formula  space group  case  functional  remark  result  expt.
Sc2MgGeN4  No. 121  -0.5% uniaxial strain parallel to [100]  DFT (PBEsol)  -  computed minimum vertical band gap 3.036 eV  -
CdMg7S6Se2  P3m1  +1% biaxial strain in the (0001) plane  hybrid DFT (HSE06)  -  computed minimum vertical band gap 3.425 eV; harmonic mean of the directional hole effective masses 0.698 m_e; E(ε) − E(0) 1.453 meV per atom; average in-plane stress (tensile positive) 1.014 GPa  -
GeCl3F3Si  C2/m  at 3 GPa  LC-ωPBE  -  computed minimum vertical band gap 11.92 eV  -
Ba2NaO6Br  No. 225  -  PBE0  -  computed minimum vertical band gap 3.289 eV  -
TlSbF6  R-3  on the lattice of TlUF6  TM  -  computed minimum vertical band gap 4.205 eV  -
Ta2Sr2O7  No. 36  (001) in-plane biaxial strain of +2%  hybrid DFT (HSE06)  -  computed minimum vertical band gap 4.289 eV  unstrained Ta2Sr2O7 (Cmcm): band gap = 4.5 eV
AsCl3  No. 148  pressurized to 3 GPa  GLLB-SC  -  computed minimum vertical band gap 5.381 eV  -
PbZn3SSe3  Pmm2  +1% uniaxial strain along [010]  DFT (PBEsol)  -  computed minimum vertical band gap 1.424 eV  -
In4CdSe7  No. 15  -  r2SCANh  -  computed minimum vertical band gap 1.153 eV  -
BaSrAg2O8  P1  -  evGW0@PBEsol  -  computed minimum vertical band gap 2.307 eV  -
chalcopyrite CuGaS2  I-42d  -  DFT (PBEsol)  -  computed minimum vertical band gap 0.710 eV  band gap = 2.43 eV (chalcopyrite, 300 K)
Pb3HgSSe3  Cm  -  hybrid DFT (HSE06)  -  computed minimum vertical band gap 1.233 eV; arithmetic mean of the Voigt and Reuss shear moduli 15.55 GPa; Young's modulus (Voigt–Reuss–Hill average) 38.31 GPa; Poisson's ratio (Hill) 0.232; polycrystalline longitudinal elastic wave velocity vl 2.411 km/s; transverse acoustic velocity vT in polycrystalline form 1.424 km/s  -
Pb3Si3N8  No. 174  under biaxial strain of +1.6% in the (0001) plane, other dimensions fixed  hybrid DFT (HSE06)  -  computed minimum vertical band gap 1.115 eV; E(ε) − E(0) 5.582 meV per atom; average in-plane stress (tensile positive) 4.232 GPa  -
ZnCd2PbSe4  No. 6  -  GW (G0W0 from r2SCAN)  -  computed minimum vertical band gap 2.085 eV  -
C3H2F6O4S2  No. 4  pressurized to 4 GPa  HSE06+D3  -  computed minimum vertical band gap 7.136 eV  -
CdPb3S2Se2  No. 160  (11-20) in-plane biaxial strain of -2.25%  hybrid DFT (HSE06)  -  computed minimum vertical band gap 0.959 eV; E(ε) − E(0) 7.388 meV per atom; average in-plane stress (tensile positive) -2.030 GPa  -
CuKRb2Cs2Sb2  No. 166  -  evGW0@r2SCAN  -  computed minimum vertical band gap 1.835 eV  -
SnGe3Se3Te  No. 6  -  HSE06@PBE  -  computed minimum vertical band gap 1.038 eV  -
SrBa3Ge2O6  No. 164  under biaxial strain of +2% in the (10-10) plane, other dimensions fixed  hybrid DFT (HSE06)  -  computed minimum vertical band gap 3.051 eV; harmonic mean of the directional hole effective masses 0.938 m_e; E(ε) − E(0) 6.326 meV per atom; average in-plane stress (tensile positive) 2.519 GPa  -
In2MgSiO6  No. 148  -  DFT (PBEsol)  -  computed minimum vertical band gap 2.162 eV  -
BiInCs2I6  No. 146  +1.5% shear, axes [1-100] and [0001]  optB88-vdW  doubtful: the cells may differ in a second way, such as a distortion that only some of them made, so their differences needn't come from the stated change  computed minimum vertical band gap 0.529 eV  -
wurtzite AlAs  No. 186  -2% uniaxial strain parallel to [0001]  PBE0@PBE  -  computed minimum vertical band gap 2.900 eV  unstrained AlAs (F-43m): smallest direct gap = 3.02 eV (298 K, at zone centre)
Cd2PbRb2Se4  No. 12  -  hybrid DFT (HSE06)  -  computed minimum vertical band gap 2.540 eV; median photon energy of the optical transitions 5.210 eV  -
SrIn2O4  Ama2  +0.75% biaxial strain in the (001) plane  r2SCAN-L  -  computed minimum vertical band gap 1.502 eV  unstrained SrIn2O4 (orthorhombic, Pnma): band gap = 3.67 eV (powder, diffuse reflectance)